Computed values

* delafossite CuRhO2 [R-3m], temperature: 300, mass of: O, mass: 40.0: Boltzmann equation in r2SCAN+U, with O's mass set to 40 κ_C/(κ_P + κ_C) at room temperature (phonon BTE, r2SCAN+U, mass substitution on one element) 0.19 %, ratio of four-phonon to total scattering for heat-transporting modes at room temperature in an r2SCAN+U BTE calculation with the mass of one atomic species altered 20.8 %, mean free path Λ_50 at which the normalised cumulative κ_lat reaches 0.5 (r²SCAN+U BTE, one element's mass modified, T = 300 K) 55.3 nm, κ_L along a at room temperature (r2SCAN+U BTE, one element's mass changed) 48.18 W m-1 K-1, lattice thermal conductivity along the b axis at room temperature (BTE, r2SCAN+U) with the atomic mass of one element modified 48.18 W m-1 K-1, c-axis lattice thermal conductivity at room temperature from the Boltzmann transport equation in r2SCAN+U with the atomic mass of one element modified 42.68 W m-1 K-1
* Hf8ReOs7 [Pm-3m], spin-orbit: if heavy: the Boltzmann equation for a metal (r2SCAN, scaled by Ziman's formula, with PBEsol's spin-orbit correction) ρ_ph(77 K) from Ziman's formula (r2SCAN, with any SOC correction) 0.61 μΩ-cm
* Ti3Sc2O9 [Cc]: HSE calculated lowest direct bandgap 4.56 eV
* Ga2ZnSiAs4 [I-42m]: r2SCANh calculated bandgap energy 1.76 eV
* Ga4BiSb3 [I-42m]: r²SCAN shear modulus μ 32 GPa, elastic modulus 79 GPa
* Ta2CuO6 [P2_1/c]: r2SCAN+U net magnetization 0.00 μB per atom
* Pb2GeTa4O13 [P2_1]: r²SCAN ΔH_f -2.62 eV/atom
* Cs2SnSi3As6 [C2/c]: r²SCAN ΔH_f -0.34 eV/atom
* MgO [F-43m]: r²SCAN shear modulus μ 51 GPa, elastic modulus 134 GPa; vs experiment: MgO (phase not stated): Young's modulus = 316 GPa (ceramic, 298 K, dense, single-phase); MgO (rock salt, Fm-3m): shear modulus = 130.3 GPa (single crystal, 300 K, Brillouin light scattering with XRD)
* V2O4F [C2/m]: r2SCAN+U+rVV10 net magnetization 0.00 μB per atom
* Ba2RuC18H18Cl6 [P-1]: r2SCAN+rVV10 calculated density 2.62 g/cm^3, formation energy ΔE_cp relative to the most competing phases 96 meV per atom, cohesion energy 4.93 eV/atom
* K2Na6PdGa [P4/nmm]: r2SCAN, for the best-conducting or the mean polarisation E_pl of the lowest plasmon mode (best-conducting or average polarization) 5.38 eV
* CoTlTe2 [P-3m1], (0001) facet: r²SCAN vacuum work function 3.16 eV
* Ge2AsTe2 [R3m]: HSE06 with spin-orbit coupling HSE06+SOC band gap indirectness (E_dir − E_g) 0.09 eV
* Ni3GeO6 [R-3]: r2SCAN+U ΔH_f -1.30 eV/atom
* BeCd4Se5 [I-4], (132) facet: r2SCAN+rVV10 γ_surf 0.50 J/m2
* As2TeO8 [P2_1/c]: HSE volume per atom 11.2 Å³/atom
* AuCu4Ca [P-6m2]: phonons alone in r2SCAN, at 300 K electronic mean free path ℓ at room temperature calculated with r²SCAN 15.4 nm
* Y2Ti3O9 [Pnma], (010) surface: r²SCAN γ_surf 1.22 J/m2
* chalcopyrite InCuTe2: HSE calculated bandgap energy 1.02 eV; vs experiment: band gap = 0.95 eV
* Pb2TlBr5 [I4/mcm]: r2SCAN+rVV10 shear modulus μ 13 GPa, elastic modulus 33 GPa
* Ti2HfSc5N8 [P2/m]: r²SCAN volume per atom 10.8 Å³/atom
* ZrRu2Si [Fm-3m], temperature: 900, bands: hse06, carriers: holes, doping: 19: strained cells' levels (r2SCAN, without spin-orbit coupling) hole deformation potential Ξ_h 2.7 eV
* Al8Sc3Ge [Cmmm], treated as non-magnetic: r²SCAN ΔH_f -0.45 eV/atom